[rVV10] Fe7Ni2 (P-3m1, No. 164): bulk modulus = 175 GPa
[DFT-r2SCAN] Rb2Cu2TiS4 (P42/mcm, No. 132), +1% biaxial strain in the (001) plane, other dimensions held: hole mass (harmonic mean over directions) = 1.132 m_e, energy relative to the unstrained cell = 1.177 meV/atom, mean in-plane stress, positive in tension = 0.946 GPa
[DFT-HSE06] CsHgScCl6 (P312): density = 3.157 g/cm³, mean distance to the nearest neighbour = 2.638 Å, lattice constant a = 6.826 Å, lattice constant c = 7.705 Å, mean distance from the Sc site to its 6 nearest neighbours = 2.505 Å
[DFT-PBEsol] hexagonal La2O3 (P-3m1), -1% biaxial strain in the (11-20) plane (remark: without LO-TO splitting): highest zone-center phonon = 443 cm-1 [measured: unstrained La2O3 (P-3m1): highest zone-centre phonon = 408 cm⁻¹ (single crystal, Raman spectroscopy)]
[OFR2] TiGe2 (I4/mmm): formation energy = -0.23 eV/atom
[DFT-HSE06] InGa2Sc3N6 (Amm2, No. 38): calculated band gap = 1.43 eV
[BLYP] OsP4 (C2221, No. 20): volume = 17.0 Å³/atom
[HISS] K2TaAlO6 (Fm-3m, No. 225), -4.5% uniaxial strain along [001], other dimensions held: density of states within about 0.2 eV of the Fermi level = 0.420 states/eV per atom, energy relative to the unstrained cell = 27.18 meV/atom, uniaxial stress, positive in tension = -18.32 GPa